When GeI2 (P-6m2) is measured, the volume is 32.94 Å³/atom (diffraction). When CdI2-type germanium diiodide is calculated with rev-vdW-DF2, the volume per atom is 35.9 Å^3/atom.

We ran PBEsol on Ru₂Si in Pnma and found that its volume per atom is 12.9 Å^3/atom.